Calculated properties

Calculations on ordered Si0.5Ge0.5C (Pmn2_1) with r2SCAN meta-GGA yield an electron effective mass m* of 0.36 mₑ.
With GGA-PBEsol, we obtain for a neutral Bi antisite on the Ag site (site 2 of 2) in LiAg2BiCl6 (R3) (30-atom cell) a calculated largest Eg near the Fermi energy of 1.955 eV and a calculated ε(lowest unoccupied) − ε(highest occupied) of 1.955 eV.
In experiments on Cd2Mn3O8 (C2/m), the volume is 11.22 Å³/atom (diffraction). Calculations on Cd2Mn3O8 (C2/m) with GGA-PBEsol (remark: not the ground state) yield a mean atomic volume of 11 Å³ per atom.
Calculations on Ta6V7 (R-3m) with HSE06 hybrid DFT yield a N(E) within ~0.4 eV of EF of 0.709 states/eV per atom.
Calculations on ordered Rb0.5Li0.5Cl (Cmcm) with HSE06 hybrid DFT yield a mean atomic volume of 27 Å³ per atom.
Calculations on a Cd-for-Cr substitution in Na2ScCrSe4 (P2/m) (1 in 4) with GGA-PBEsol (remark: doubtful: the moment doesn't fit the electron count, so bands are partly filled on this k-mesh) yield a net spin magnetisation per cell of 8.3 μB and a largest atomic spin magnetic moment of 2.861 μB.
Calculations on AuAl8(110) (I4/mmm) (12.0 Å film) with EAM (force field) yield a γ_surf of 0.9 J/m2.
Calculations on a Br-for-S substitution (site 1 of 8) in HfZr2SnS8 (P3m1) (1 in 24) with revTPSS (remark: doubtful: the moment doesn't fit the electron count, so bands are partly filled on this k-mesh) yield a net spin magnetisation per cell of 0.623 μB and a largest atomic spin magnetic moment of 0.056 μB.